DFT results

At the r²SCAN level, HfTi3RhIr3GeSb3 [R3m] shows a cell volume per atom of 19.2 Å^3/atom. In the lab, TeO2 (P43212) shows a formation enthalpy of -321.6 kJ/mol (combustion calorimetry). At the r²SCAN level, TeO2 [P-3m1] shows a formation energy from the elements of -0.45 eV/atom. At the r2SCAN+rVV10 level, Rb2BaSnTe4 [P21212] shows a total magnetic moment per atom of 0.00 μB per atom. According to PBE0, hexagonal LuScO₃ [P6₃cm] has a computed electronic band gap of 5.49 eV. At the r²SCAN level, tetragonal Dy₂MgSn₂ [P4/mbm] shows a formation energy from the elements of -0.72 eV/atom. According to r²SCAN, K8LiTe [P3m1] has a phonon-limited resistivity at 300 K along the most conductive direction (r2SCAN) of 5.02 uOhm cm, a r2SCAN electrical resistivity anisotropy ratio (max/min) of 20.77, a phonon contribution to the resistivity at 77 K (Ziman formula, r2SCAN meta-GGA) of 1.68 uOhm cm, a temperature coefficient of the phonon-limited resistivity at 300 K in r2SCAN of 0.340 % per K, a Drude mean free time of electrons at 300 K from the r2SCAN functional of 63.9 fs and a ħω_p (r²SCAN) of 3.23 eV. At the HSE06 level, orthorhombic HfO(SeO₃) [Pnma] shows a computed electronic band gap of 5.45 eV. According to r2SCAN+DMFT at 600 K with a fixed double counting, cubic Zr₂Co₆B [Fm-3m] (remark: with mostly assumed scattering) has an electronic thermal conductivity κe in the paramagnetic state at 600 K from DMFT of 28.1 W/(m K). At the HSE06 level, tetragonal ordered ZnSn₀.₅Ge₀.₅P₂ [I-4] shows a computed smallest direct gap of 2.06 eV. At the r²SCAN level, TaNb3C4 [Pm-3m] shows a cell volume per atom of 11.2 Å^3/atom. At the Boltzmann equation in PET-MAD, on a structure that the potential relaxed and DFT didn't level, orthorhombic RbK₂InAs₂ [Ibam] (temperature: 300) shows a coherence fraction κC/κL at 300 K (MLIP, BTE) of 29.00 %, a proportion of heat-carrying phonon scattering due to 4-phonon interactions at 300 K (Peierls-Boltzmann equation, machine-learning force field) of 22.0 %, a phonon mean free path at which the normalized cumulative κL reaches 0.5 (BTE with an MLFF, T = 300 K) of 3.3 nm, a κL along a at 300 K (MLIP, BTE) of 0.57 W/(m K), a BTE-calculated LTC along the b axis at 300 K using a machine-learning force field (MLFF) of 0.40 W/(m K) and a MLIP-based BTE lattice thermal conductivity along c at 300 K of 0.59 W/(m K). According to r2SCAN+D4, orthorhombic TaAlSi [Cmcm] has a mass per unit volume of 8.61 g/cm³, a formation energy ΔEcp relative to the most competing phases of 96 meV atom⁻¹ and a DOS(EF) of 0.20 per eV per atom. At the r²SCAN level, triclinic ordered TlAgHg₀.₅Zn₁.₅As₂Se₆ [P1] shows a bulk elastic modulus of 30 GPa. At the HSE06 level, LaY(BF4)6 [R-3] shows a computed electronic band gap of 9.42 eV. According to HSE06, tetragonal Mg₂CdSb₆ [I4₁22] has a computed smallest direct gap of 0.68 eV. At the r²SCAN level, rhombohedral Y₂BiTe [R-3m] shows a cell volume per atom of 30.5 Å^3/atom. At the r²SCAN level, SrZnSbI [P-3m1] shows a shear modulus of 9 GPa and a modulus of elasticity of 24 GPa. According to r²SCAN, orthorhombic Cs₆Rb₃AuO [Cmcm] (no spin) has a mass per unit volume of 2.53 g/cm³, a cohesive energy per atom of 1.49 eV/atom and a DOS(EF) of 0.611 per eV per atom. According to r²SCAN, tetragonal LiBaMgGaS₄ [I-4] has a formation energy from the elements of -1.61 eV/atom. According to r²SCAN, trigonal TlNi₃ScHf₃Te₈ [P3m1] has a total magnetic moment per atom of 0.00 μB per atom. At the Boltzmann equation in the hybrid HSE06 level, B3 MgS (temperature: 800) shows an average phonon linewidth as a percentage of frequency at 800 K from a BTE calculation at the HSE06 level of 3.32 %. According to r2SCAN+U, rhombohedral Mg₃Ni₃MnO₈ [R-3m] has a bulk elastic modulus of 167 GPa. At the HSE06 level, Cu4B4TeSe7 [P2] shows a static dielectric constant κ of 8.9. At the r2SCAN+U level, CoVO4 [I41md] shows a computed smallest direct gap of 1.36 eV.